## rock salt yttrium monoarsenide
MS2 results
density of states within about 0.2 eV of the Fermi level: 0.095 states/eV per atom

## AuO7S2Ta (space group #63)
r²SCAN+D3(BJ) results
remark: doubtful
hole mass (harmonic mean over directions): 5.916 m_e

## CoFe3MnPd (space group #156)
DFT (LDA) results
density of states within about 0.2 eV of the Fermi level: 1.365 states/eV per atom
spin polarisation near the Fermi level: 5.32 %
largest spin moment on one atom: 2.270 μB
magnetocrystalline anisotropy (positive for an easy axis): -0.018 meV/atom
magnetocrystalline anisotropy per volume (positive for an easy axis): -0.260 MJ/m³
orbital moment of the most magnetic element: 0.022 μB

## AuLaSiZn2 (space group #44)
PET-MAD-S 1.6 (machine-learned potential) results
bulk modulus: 89 GPa

## Al3Au5 (space group #65)
DFT-PBEsol results
volume: 16.2 Å³/atom

## Co2Cu2Ti3 (space group #139)
EAM (force field) results
elastic constant C11: 122.5 GPa
elastic constant C12: 122.5 GPa
elastic constant C13: 112.2 GPa
elastic constant C33: 146.8 GPa
elastic constant C44: 79.32 GPa

## rhombohedral zinc orthogermanate, -2% [0001] uniaxial strain
DFT-r2SCAN results
energy relative to the unstrained cell: 2.836 meV/atom
uniaxial stress, positive in tension: -3.404 GPa

## La2CCl2 (space group P-3m1)
LDA+U results
lowest optical phonon at the zone centre (negative if imaginary): -150.8 cm⁻¹

## Fe2Mn3Pd (space group #156)
DFT-HSE06 results
remark: not the ground state
net magnetic moment: 3.20 μB/atom

## InSc2Se4Tl (space group #10)
DFT-r2SCAN results
lattice constant a: 6.829 Å
lattice constant b: 3.942 Å
lattice constant c: 8.011 Å
density: 5.822 g/cm³
mean distance to the nearest neighbour: 2.859 Å
β of the conventional cell: 106.5 °

## BiF6Sr (space group #166), P = 8 GPa
DFT (LDA) results
volume: 12.9 Å³/atom

## K2ZnCl2Br2 (space group I4/mmm), on the lattice of K2CdCl2Br2
DFT-r2SCAN results
calculated smallest direct gap: 3.554 eV

## Au2Rh6Ti (space group #71)
DFT-PBEsol results
formation energy: -0.18 eV/atom

## Ni2In-type SrF2 (space group P63/mmc), at 6 GPa
DFT-HSE06 results
calculated band gap: 8.63 eV

## AlInIr2O8 (space group #2)
DFT-PBEsol results
density of states within about 0.4 eV of the Fermi level: 0.494 states/eV per atom

## AgAu5Ga2Bi2 (space group P3m1)
PET-OMat-S (machine-learned potential) results
formation energy: -0.02 eV/atom

## BiCa2Pb2SbSe (space group #107)
PET-MAD-S 1.6 (machine-learned potential) results
remark: without LO-TO splitting
highest zone-center phonon frequency: 248 cm-1

## BaMnO4Pb (space group #107)
DFT (LDA) results
largest spin moment on one atom: 2.502 μB

## AlLuTe4Zn (space group #82)
DFT-PBEsol results
calculated smallest direct gap: 1.909 eV

## Co8MoTa2W (space group #156)
EAM (force field) results
volume: 12.9 Å³/atom

## Ca3GeO5 (space group #215), -0.5% equibiaxial strain in (001)
DFT-HSE06 results
remark: doubtful
hole mass (harmonic mean over directions): 2.039 m_e

## α-quartz germanium(IV) oxide (space group #152), -3% [0001] uniaxial strain
DFT-PBEsol results
volume: 13.5 Å³/atom
observed: unstrained GeO2 (P3121): volume = 13.54 Å³/atom (298 K, diffraction)

## Pd3Ta2S8 (space group P-3m1)
PET-OMat-S+D3(BJ) (machine-learned potential) results
bulk modulus: 21 GPa

## C2NOZr4 (space group #166)
SG4 results
volume: 12.3 Å³/atom